Q: What does MS2 give for Cr4Mo3 [C2/m]?
A: The cell volume per atom is 13 Å³ per atom.

Experiment gives Cu3SbS4 (I-42m) a volume of 19.55 Å³/atom (diffraction).
Task: estimate the GGA-PBEsol result for Cu3SbS4 [P-43m] (remark: doubtful).
Answer: cell volume per atom 19 Å³ per atom

Experiment gives unstrained W (Pm-3n) a volume of 16.42 Å³/atom (diffraction).
Task: estimate the EAM (force field) result for beta-tungsten (uniaxial [111] strain of -2%).
Answer: cell volume per atom 15 Å³ per atom

Q: What does r²SCAN give for Gd3NbO7 [C2221] (at 5 gigapascals)?
A: The cell volume per atom is 13 Å³ per atom.

Experimentally, Nb12O29 (C2/m) has a volume of 13.96 Å³/atom (diffraction).
Q: What does GGA-PBEsol give for Nb12O29 [C2/m]?
A: The cell volume per atom is 14 Å³ per atom.

Q: What does r²SCAN give for Ge2MnReO6 [Fm-3m] (remark: doubtful)?
A: The cell volume per atom is 12 Å³ per atom.

Task: estimate the SevenNet-0 (machine-learned potential) result for Hf6RhSn2 [P-62m].
Answer: cell volume per atom 21 Å³ per atom

Task: estimate the r²SCAN+D3(BJ)-ATM result for C4H12F4O2Se2Sn2 [P-1] (at 1.5 gigapascals).
Answer: cell volume per atom 11 Å³ per atom

Task: estimate the GGA-PBEsol result for ordered In0.6Al0.4Sb0.4As0.6 [Imm2] (biaxial ε∥ = +3%, (010) plane).
Answer: cell volume per atom 30 Å³ per atom

Q: What does r²SCAN give for Mg3Pt2Cd2 [R-3m]?
A: The cell volume per atom is 19 Å³ per atom.

Q: What does GGA-PBEsol give for BaBi2O6 [P-31m]?
A: The cell volume per atom is 17 Å³ per atom.

Q: What does MACE-MPA-0 (machine-learned potential) give for LaCoGaSi [Cmcm]?
A: The cell volume per atom is 19 Å³ per atom.

Q: What does HSE03+SOC give for HfAgSi2 [P4/nmm]?
A: The cell volume per atom is 17 Å³ per atom.

Task: estimate the GGA-PBEsol result for HfIr [P4/mmm].
Answer: cell volume per atom 17 Å³ per atom

Measurements on Bi (R-3m) find a volume of 35.38 Å³/atom (diffraction).
Q: What does WC give for rhombohedral bismuth?
A: The cell volume per atom is 35 Å³ per atom.

Task: estimate the GGA-PBEsol result for Nb5Se4 [I4/m] (+1% biaxial strain in the (110) plane).
Answer: cell volume per atom 19 Å³ per atom

Task: estimate the r²SCAN result for Hf3FeRh2 [P4/mmm] (biaxial ε∥ = +1.2%, (001) plane).
Answer: cell volume per atom 17 Å³ per atom

Q: What does r²SCAN give for NiCuCl6 [R-3]?
A: The cell volume per atom is 20 Å³ per atom.

Task: estimate the DFT-LDA result for InNbS3 [P21/m].
Answer: cell volume per atom 19 Å³ per atom

Q: What does GGA-PBEsol give for ScRh4In3 [Pmmm] (uniaxial [010] strain of -3%)?
A: The cell volume per atom is 16 Å³ per atom.

Task: estimate the r²SCAN result for Ni9ZnAs2 [P4/mmm].
Answer: cell volume per atom 11 Å³ per atom

Task: estimate the GGA-PBEsol result for AgAuNiIn [P3m1].
Answer: cell volume per atom 16 Å³ per atom

Task: estimate the r²SCAN result for WAu5 [P-62m] (+1.2% biaxial strain in the (0001) plane).
Answer: cell volume per atom 17 Å³ per atom

Q: What does PET-MAD-S 1.6 (machine-learned potential) give for Nb15Co [Cmmm] (uniaxial [010] strain of +0.8%)?
A: The cell volume per atom is 18 Å³ per atom.